Simulation summary

Compound; Symmetry; expt.; Method; Result
monoclinic Rb₂Tl₃InCr₆O₂₄; No. 12; -; r²SCAN+rVV10; "density 4.56 g/cc; cohesive energy per atom 4.57 eV/atom"
rhombohedral MgHf₄Se₈; No. 166; -; DFT (r2SCAN); "density 7.24 g/cc; energy above the lowest-energy combination of other phases 22 meV/atom; cohesive energy per atom 5.13 eV/atom; total DOS at the Fermi energy 0.34 per eV per atom"
triclinic Tl₄Sn₃Se₅; No. 1; -; r²SCAN, on the structure from r²SCAN+rVV10; optical relative permittivity at the r²SCAN level 11.95
orthorhombic Ca₄Si₃O₉(OH)₂; No. 40; -; hybrid DFT (HSE06); calculated smallest direct band-gap energy E_g,dir 6.60 eV
rhombohedral SrY₃Pt₂As₄; No. 160; -; DFT-PBEsol; magnetization M 0.00 μB per atom
SrHg3; P63/mmc; -; DFT (r2SCAN); "spectral bandwidth of optical hyperbolicity 0.00 eV; CIELAB chroma 9; L* colour parameter 77; red–green coordinate a* 5; color coordinate b* -7; minimum ħω_p over polarizations 5.01 eV"
(H3O)NO3; R3; (H3O)NO3 (orthorhombic, Pna21): density = 1.816 g/cm³ (single crystal, 85 K, measured density); optB86b-vdW; "density 1.81 g/cc; energy above the lowest-energy combination of other phases 9 meV/atom"
orthorhombic AlOCl; No. 59; -; DFT (r2SCAN); ion-clamped dielectric constant 2.91
rhombohedral BaTeO₃; No. 160; BaTeO3 (P21/m): optical gap = 3.8 eV (from a Tauc plot for direct transitions, at an unstated temperature, by diffuse reflectance, on a powder); hybrid DFT (HSE06); calculated band gap 2.53 eV
orthorhombic Li₂SiS₃; No. 36; -; G0W0 from r²SCAN (without spin-orbit coupling, for such light atoms); "calculated E_g^dir (G0W0+SOC) 5.36 eV; calculated G0W0+SOC direct–fundamental gap difference 0.21 eV"
Th2RuN3; Immm; -; DFT (r2SCAN); resistivity ρ at 300 K 15.1 micro-ohm cm
tetragonal TiSnO₄; No. 109; -; hybrid DFT (HSE06); calculated band gap 3.44 eV
tetragonal SrSb₂Te; No. 123; -; DFT-PBEsol; "density 6.65 g/cc; total DOS at the Fermi energy 0.58 per eV per atom"
rhombohedral Sn₂TeBr₂; No. 166; -; DFT (r2SCAN); "hole effective mass in the heaviest direction 0.77 m_e; energy separation to the next band at the valence band maximum 1.15 eV; smallest vertical gap to the next band up among states near the conduction band edge 0.56 eV; minimum VB1–VB2 splitting over states near the VBM 0.98 eV; avg. in-plane m_h* from r2SCAN 0.52 m_e"
hexagonal MnNiGa; No. 194; -; DFT (r2SCAN); E_f -0.37 eV/atom
tetragonal SrNiN; No. 131; -; a learned potential, harmonic, on a structure that the potential relaxed and DFT didn't; "minimum optical mode frequency at Γ from a machine-learning force field (MLFF, imaginary modes negative) 106 cm^-1; ML-potential frequency of the top Gamma-point phonon excluding the LO shift 760 cm^-1; phonon ω_min over cell-doubling q (ML potential, < 0 if imaginary) 50 cm^-1; most negative phonon frequency (MLIP, 0 if no imaginary modes) 0 cm^-1; highest phonon frequency from a machine-learned interatomic potential 764 cm^-1; mean phonon frequency ⟨ω⟩ (MLIP) 283 cm^-1"